Computed values

Calculations on Nb$_2$MgB$_6$ [P6/mmm] with GGA-PBEsol yield a volume of 9 Å³/atom. With PET-OMat-S (machine-learned potential), we obtain for Al$_4$Co [R$\bar{3}$m] a volume of 15 Å³/atom. With r²SCAN, we obtain for tetragonal YNbO4 [I41/a] a volume of 12 Å³/atom. In the lab, YNbO4 (C2/c) shows a volume of 12.36 Å³/atom (diffraction). With vdW-DF2, we obtain for MoW$_4$Ta [Cmm2] a volume of 17 Å³/atom. With r²SCAN, we obtain for ordered CaCd$_{0.5}$Zn$_{0.5}$SeS [C2] a volume of 28 Å³/atom. With r²SCAN, we obtain for ordered Ge$_{0.75}$Si$_{0.25}$ [P3m1] a volume of 22 Å³/atom. Calculations on ordered Hf$_{0.75}$Zr$_{0.25}$GeSb [I4mm] (at 2 GPa) with HISS yield a volume of 20 Å³/atom. Calculations on D03 AlCu$_3$ (+2% uniaxial strain along [001]) with GGA-PBEsol yield a volume of 12 Å³/atom. With PET-OMAD-S (machine-learned potential), we obtain for La2Pd2GeAs [P-6m2] (at 2 GPa) a volume of 21 Å³/atom. Calculations on AlNb$_3$CN [P$\bar{3}$m1] with r²SCAN yield a volume of 13 Å³/atom. With HSE, we obtain for β-niobium subnitride a volume of 13 Å³/atom. Calculations on GaTa$_2$ [P6$_3$/mmc] with vdW-DF3-opt2 yield a volume of 17 Å³/atom. With HSE03, we obtain for In$_2$NiCa [Cmcm] a volume of 21 Å³/atom. Calculations on SrCoZn6 [P4/mmm] with HSE yield a volume of 19 Å³/atom. With mBEEF, we obtain for Ba3OS2 [P-3m1] (+2.4% uniaxial strain along [1-100]) a volume of 29 Å³/atom. Calculations on 2H-SiC [P63mc] (+0.8% biaxial strain in the (11-20) plane) with r2SCAN-L yield a volume of 10 Å³/atom. As measured, unstrained SiC (P63mc) has a volume of 10.34 Å³/atom (diffraction). Calculations on VMoTaO6 [P42nm] with GGA-PBEsol (remark: not the ground state) yield a volume of 11 Å³/atom. Calculations on GaZn$_2$La$_3$ [P4/mmm] with r2SCAN+D3(BJ)-ATM yield a volume of 26 Å³/atom. Calculations on CdZn$_2$PbSe$_2$Te$_2$ [Cm] with HISS yield a volume of 29 Å³/atom. With r2SCAN+SOC, we obtain for ordered CaCuAs$_{0.5}$Sb$_{0.5}$ [P$\bar{6}$m2] (-2.4% biaxial strain in the (10-10) plane) a volume of 21 Å³/atom. Calculations on Ag$_3$Cu$_3$Pt$_2$La$_4$ [Fmm2] with HSE (remark: doubtful: it relaxed to a cell whose proportions differ from the given one's by over 8%) yield a volume of 23 Å³/atom. With HISS, we obtain for SnPb5Si2 [Amm2] a volume of 34 Å³/atom. Calculations on Ba2La4SO7 [R3m] (+3% biaxial strain in the (0001) plane) with PET-OMAD-S+D3(BJ) (machine-learned potential) yield a volume of 21 Å³/atom. Calculations on Li3RhO4 [Cmmm] (-1% biaxial strain in the (010) plane) with r2SCAN+D3(BJ) yield a volume of 8 Å³/atom.